DFT results

33R-silicon carbide (R3m, No. 160) was studied in WC, where its average volume per atom equals 10.5 A^3/atom. When SiC (P3m1) is measured, the volume is 10.33 Å³/atom (diffraction).